Calculated properties

1. AuAlO2 in Pna21: HSE volume 13.9 Å³ per atom
2. caesium tribromide in P-1: r2SCAN+SOC energy of formation -1.20 eV per atom [expt.: CsBr3 (Pnma): formation enthalpy = -432.6 kJ/mol, or -1.121 eV/atom (298.15 K, National Bureau of Standards evaluation of measurements)]
3. TiCu2Al2 in I4/mmm: SCAN+rVV10 net moment 0.17 μB per atom
4. BeZnGe2Sb3P in P1, on the lattice of BeZnSi2Sb3P: HSE calculated smallest direct gap 1.000 eV